| compound | symmetry | system | theory | remark | result | measured |
|---|---|---|---|---|---|---|
| CoAgAl | P3m1 | on the lattice of CoCuAl | GGA-PBE | - | net magnetic moment 0.23 μB per atom | - |
| Sr$_{3}$HfTi$_{2}$O$_{9}$ | P4/mmm, #123 | - | HSE06 hybrid DFT | - | theoretical band gap 3.19 eV | - |
| CdGeN$_{2}$ (cadmium germanium nitride) | P2$_{1}$/c, #14 | - | GGA-PBE | - | mean electron effective mass 0.11 electron masses | - |
| TaTi$_{3}$Si$_{3}$Ge | Pmm2, #25 | - | MACE-MPA-0 (machine-learned potential) | - | lowest optical phonon at the zone centre (negative if imaginary) -61.87 cm⁻¹ | - |
| Ba2PbSnO6 | P4/mmm | - | SevenNet-l3i5 (machine-learned potential) | - | bulk modulus 120 GPa | - |
| HfSn$_{3}$O$_{8}$ | P$\bar{4}$2m, #111 | at 4 GPa | revPBE | - | volume 11.8 Å³ per atom | - |
| ordered SnSe$_{0.5}$S$_{1.5}$ | - | freestanding sheet, +1.5% equibiaxial in-plane strain | GGA-PBE | without LO-TO splitting | highest zone-center phonon frequency 318 cm⁻¹ | - |
| CuCd4As3 | P-6m2 | at 1 GPa | GGA-PBEsol | - | lattice constant a 4.702 Å; lattice constant c 8.687 Å; density 7.369 g/cm³; mean distance to the nearest neighbour 2.720 Å; shortest distance from As to its first shell of neighbours 2.576 Å; longest distance from As to its first shell of neighbours 3.056 Å | - |
| GeSi$_{5}$ | I$\bar{4}$m2, #119 | - | r2SCAN meta-GGA | without LO-TO splitting | highest zone-center phonon frequency 504 cm⁻¹ | - |
| ordered ZnSe$_{0.5}$Te$_{0.5}$ | P3m1, #156 | - | DFT-LDA | - | elastic constant C13 34.65 GPa; elastic constant C33 111.9 GPa; elastic constant C44 19.30 GPa | - |
| Ti$_{3}$HfCP$_{3}$ | R3m, #160 | -4.5% uniaxial deformation along [0001] | GGA-PBE | - | density of states within about 0.2 eV of the Fermi level 0.516 states/eV per atom; energy relative to the unstrained cell 15.99 meV/atom; uniaxial stress, positive in tension -7.384 GPa | - |
| ordered Ge$_{0.5}$Si$_{0.5}$O$_{2}$ | I$\bar{4}$, #82 | - | GGA-PBE | - | shear modulus (Hill average) 24.46 GPa; Young's modulus (Hill average) 57.05 GPa; elastic constant C11 70.96 GPa; elastic constant C12 -15.20 GPa; elastic constant C13 22.33 GPa | - |
| InBPAs | Pmm2 | - | GGA-PBE | - | shear modulus (Hill average) 41.95 GPa; Young's modulus (Hill average) 107.5 GPa | - |
| HfPtS$_{4}$ | P2/m, #10 | (100) biaxial strain, ε = +1.5% | PBE+D3(BJ) | - | hole mass (harmonic mean over directions) 0.614 m_e; energy relative to the unstrained cell 3.879 meV/atom; mean in-plane stress, positive in tension 2.135 GPa | - |
| Li$_{2}$Ag$_{3}$In$_{3}$ | Cm, #8 | (001) biaxial strain, ε = +3% | GGA-PBE | doubtful: the k-mesh, or the interpolation on it, may be too coarse | density of states within about 0.2 eV of the Fermi level 0.322 states/eV per atom | - |
| zinc-blende cadmium telluride | F$\bar{4}$3m, #216 | (111) biaxial strain, ε = +2% | GGA-PBE | without LO-TO splitting | highest zone-center phonon frequency 128 cm⁻¹ | unstrained CdTe (F-43m): highest zone-centre phonon 141 cm⁻¹ (Raman scattering) |